First-principles data

When monoclinic lead tin sulfide Pb3SnS4 in C2/c, monoclinic ([001] axis strained uniaxially by -0.5%) is calculated with N12, the theoretical smallest direct gap is 0.363 eV.
We ran HSE06+D3 on orthorhombic C4H12Si in Pnma, orthorhombic and found that its theoretical band gap is 7.2 eV.
When Mn2Ir3Ge in P-3m1 (at 6 GPa) is calculated with HSE, the theoretical band gap is 0.0 eV.
We ran PET-OMAD-S (machine-learned potential) on orthorhombic barium gold hafnium sulfide BaAu2HfS4 in I222, orthorhombic and found that its shear modulus (Hill average) is 10.07 GPa, its Young's modulus (Hill average) is 27.68 GPa, its Poisson's ratio (Hill average) is 0.374, its longitudinal speed of sound in a polycrystal is 2.662 km/s, its transverse speed of sound in a polycrystal is 1.194 km/s and its elastic Debye temperature is 137.8 K.
When tetragonal strontium palladium silicide SrPd2Si2 in P4/nmm, tetragonal is calculated with r²SCAN, the volume is 19 Å³ per atom.
We ran r²SCAN on orthorhombic cadmium vanadium oxide CdV2O4 in Cmcm, orthorhombic (remark: not the ground state; doubtful: it relaxed to a cell whose proportions differ from the given one's by over 8%) and found that its bulk modulus is 203 GPa.
When V3Se in I-42m (+4.5% uniaxial strain along [001]) is calculated with r²SCAN, the lattice constant a is 9.455 Å, the lattice constant c is 4.950 Å, the density is 6.959 g/cm³, the mean distance to the nearest neighbour is 2.424 Å, the shortest distance from Se to its first shell of neighbours is 2.461 Å and the longest distance from Se to its first shell of neighbours is 2.537 Å.
When cubic Pb6SiSe8 in F-43m, cubic is calculated with r²SCAN, the formation energy is -0.5 eV per atom.
When monoclinic ordered LiSn0.5Ge0.5S2 in Cm, monoclinic (-0.5% equibiaxial strain in (100)) is calculated with LAK, the energy relative to the unstrained cell is 0.310 meV/atom and the mean in-plane stress, positive in tension is -0.422 GPa.
When rhombohedral actinium cadmium bismuth oxide AcCd2BiO6 in R3, rhombohedral (R3-type order, 40% pairs of dissimilar atoms) is calculated with MACE-MPA-0 (machine-learned potential), the energy relative to the R3 order with 71% unlike pairs is 34.97 meV/atom.
When trigonal strontium nickel niobium oxide Sr3NiNb2O9 in P-3m1, trigonal is calculated with r²SCAN, the magnetic moment is 0.1 μB per atom.
When hexagonal tantalum niobium molybdenum phosphide Ta2Nb2MoP5 in P-6m2, hexagonal (P-6m2-type order, 7% pairs of dissimilar atoms) is calculated with GGA-PBEsol, the formation energy is -1.0 eV per atom.
We ran HISS on orthorhombic intermetallic Pt3Cu2Al in Cmmm, orthorhombic and found that its theoretical band gap is 0.0 eV.
We ran r²SCAN on cubic sodium silver aluminum bromide NaAg2AlBr6 in Fm-3m, cubic and found that its electron effective mass is 0.33 electron masses.
We ran MACE-MPA-0 (machine-learned potential) on thortveitite-type In2Ge2O7 in C2/m (-2.4% biaxial strain in the (100) plane) and found that its volume is 13 Å³ per atom. As measured, unstrained In2Ge2O7 (C2/m) has a volume of 12.54 Å³/atom (diffraction).
When hexagonal intermetallic Co7Ag in P-6m2, hexagonal ([11-20] axis strained uniaxially by +2.4%) is calculated with SOGGA, the density of states within about 0.2 eV of the Fermi level is 0.738 states/eV per atom, the spin polarisation near the Fermi level is -58.52 % and the largest spin moment on one atom is 1.669 μB.
We ran HSE on orthorhombic intermetallic MnFeSn in Pnma, orthorhombic and found that its magnetic moment is 2.3 μB per atom.
We ran HSE on tetragonal intermetallic Au2CuZn in P4/mmm, tetragonal and found that its theoretical band gap is 0.0 eV.
We ran SOGGA11 on cubic cesium sodium titanium chloride Cs2NaTiCl6 in Fm-3m, cubic and found that its volume is 36 Å³ per atom.
When tetragonal lutetium indium gallium nitride Lu2InGa2N5 in I4mm, tetragonal is calculated with r²SCAN+rVV10, the hole mass (harmonic mean over directions) is 0.354 m_e.
We ran CAM-B3LYP on chalcopyrite AgGaTe2 ([110] axis strained uniaxially by +1%) and found that its theoretical smallest direct gap is 3.434 eV. In the lab, unstrained AgGaTe2 (chalcopyrite, I-42d) shows a band gap of 1.32 eV (298 K, direct).
When triclinic C6H10Cl4N4Ni in P-1, triclinic is calculated with HISS, the theoretical smallest direct gap is 4.732 eV.
When rhombohedral intermetallic Fe2RuMn3Ni2 in R3m, rhombohedral is calculated with PET-OMat-S (machine-learned potential) (remark: without LO-TO splitting), the highest zone-center phonon is 266 cm⁻¹.
When monoclinic ordered In0.25Ga0.5Al0.25As in Pm, monoclinic ([100] axis strained uniaxially by +1.5%) is calculated with PBE0@PBE, the theoretical smallest direct gap is 1.486 eV.